Formula & Symmetry & System & Method & Remark & Result & lab value \\
\hline
La1 Pd2 Sb2(100) slab & P4/nmm & slab thickness = 9.2 Å & LDA & - & mean nearest-neighbour (NN) spacing 2.691 Å; film thickness measured between the outermost atomic centers 7.523 Å; shortest interatomic contact 2.550 Å & - \\
Mg1 O2 Zn1(010) slab & Cm & slab thickness = 8.3 Å & LDA & - & IP 5.77 eV & - \\
rock-salt ZrN & Fm-3m & (110) surface, 11.4 Å film & GGA-PBE & - & work function 2.85 eV & ZrN (Fm-3m): work function 3.9 eV \\
Al1 In1 O3 & Cm & - & GGA-PBEsol & - & mean In–neighbor distance (4 nearest neighbors) 2.117 Å & - \\
Lu1 Na1 S2(11-20) slab & R-3m & slab thickness = 5.8 Å & GGA-PBEsol & - & calculated lowest direct bandgap 1.763 eV & - \\
TaWN2 & P-6m2 & P substituting for N, 1 in 18 & r²SCAN & - & energy of substitution 1.95 eV & - \\
Al2 Co1 Ni1(110) slab & P4/mmm & slab thickness = 8.0 Å & RPBE & - & calculated E_g 0.00 eV & - \\
In2 P1 Sb1(11-20) slab & R3m & slab thickness = 6.7 Å & GGA-PBE & - & mean nearest-neighbour (NN) spacing 2.638 Å; film thickness measured between the outermost atomic centers 5.269 Å; shortest interatomic contact 2.540 Å & - \\
HfTiSi2 & Pmn21 & (100) surface, 7.4 Å film & GGA-PBEsol & - & work function 3.84 eV & - \\
Ge3 Si1 & P-4m2 & - & GGA-PBEsol & - & theoretical density 4.602 g/cm³; mean nearest-neighbour (NN) spacing 2.424 Å; mean Ge–neighbor distance (4 nearest neighbors) 2.440 Å; mean Si–neighbor distance (4 nearest neighbors) 2.415 Å & - \\
La3 O6 Ti1 & P-62m & - & r²SCAN & - & net spin moment 0.08 μ_B/atom & - \\
C5 Pb1 Si4 & R3m & - & r²SCAN+rVV10 & doubtful: it includes the strain energy of another functional's geometry & E_f 0.17 eV atom⁻¹ & - \\
Pb6 S5 Se1 & C2/m & - & GGA-PBEsol & - & a 13.28 Å; lattice parameter b 5.936 Å; c-axis length 8.399 Å; theoretical density 7.841 g/cm³; mean nearest-neighbour (NN) spacing 2.947 Å; β (conventional cell) 108.4 degrees & - \\
Mo1 Nb2 W2(100) slab & C2/m & slab thickness = 12.9 Å & GGA-PBEsol & - & calculated E_g 0.00 eV & - \\
C1 Mo1 N1 Ti3 & Imm2 & - & GGA-PBEsol & - & E_f -0.91 eV atom⁻¹ & - \\
Al1 Ga1 La2 O6 & C2/m & - & r²SCAN+D3(BJ) & - & E_f -3.35 eV atom⁻¹ & - \\
Hf1 O4 Zr1(010) slab & Pmmn & slab thickness = 3.6 Å & GGA-PBEsol & - & conduction band minimum below the vacuum level 2.63 eV & - \\
Hf1 O8 Ti2 Zr1 & Imm2 & Nb_Ti center (site 1 of 2), 1-in-6 replacement & r²SCAN+rVV10 & - & calculated largest E_g near the Fermi energy 2.691 eV; calculated HOMO-LUMO energy gap ΔE_HL 0.000 eV & - \\
Pd1 Pt1 W1 & Imm2 & -1.2% biaxial strain in the (001) plane, indexed on the ordered cell & BLYP & - & density of states within about 0.4 eV of the Fermi energy 0.530 states/eV per atom & - \\
Al2 Ga1 Ti3 & P2/m & - & LDA & doubtful: it includes the strain energy of another functional's geometry & E_f -0.44 eV atom⁻¹ & - \\
HfGa2 & I41/amd & - & GGA-PBEsol & - & a 4.006 Å; c-axis length 25.21 Å; theoretical density 10.44 g/cm³; mean nearest-neighbour (NN) spacing 2.748 Å; shortest interatomic contact 2.735 Å & a = 4.041, c = 25.438 Å (polycrystal, X-ray powder diffraction) \\
Al1 Ga2 In2 Sb5(11-20) slab & R3m & slab thickness = 4.5 Å & HSE & - & calculated E_g 1.70 eV & - \\
2-MnP4 & P-1 & - & PET-OMat-S (machine-learned potential) & - & E_f -0.41 eV atom⁻¹ & - \\
C1 Sc2 Se1(11-20) slab & R3m & slab thickness = 11.4 Å & r²SCAN & - & IP 3.54 eV & - \\
Sr2HfZrO6 & I4/m & - & WC & doubtful: it includes the strain energy of another functional's geometry & formation energy referenced to the I4/mcm phases of SrZrO₃ and SrHfO₃ -0.109 meV atom⁻¹ & - \\
AlGaO3 & Pm & - & HSE & doubtful: it includes the strain energy of another functional's geometry & formation energy referenced to the R3m phases of Al₂O₃ and Ga₂O₃ 9.262 meV atom⁻¹ & - \\
TiMn2Sn & Ama2 & (100) surface, 8.8 Å film & PW91 & doubtful & density of states within about 0.2 eV of the Fermi energy 1.008 states/eV per atom; spin polarisation of the electronic states near the Fermi level -14.69 %; largest atomic spin magnetic moment 2.799 Bohr magnetons & - \\
L11 PtPd(11-20) slab & - & slab thickness = 5.6 Å & LDA & doubtful: it includes the strain energy of another functional's geometry & E_surf 2.61 J/m² & - \\
Co3 Ge1 Si2 Ti3 & P-62m & - & GGA-PBE & - & density of states within about 0.4 eV of the Fermi energy 0.684 states/eV per atom & - \\
B2 C1 Se1 & R3m & P_Se center, 1-in-7 replacement & GGA-PBE & - & a 2.936 Å; mean dopant–neighbour distance over the 3 closest atoms 1.912 Å; ΔV_atom/V_atom -2.236 % & - \\
AlB2N3 & P3m1 & (11-20) surface, 8.2 Å film & PET-MAD-S 1.6 (machine-learned potential) & - & E_surf 1.23 J/m² & - \\
F6 K2 Mg1 Mn1(110) slab & C2/m & slab thickness = 9.3 Å & LDA & - & net spin moment 0.50 μ_B/atom & - \\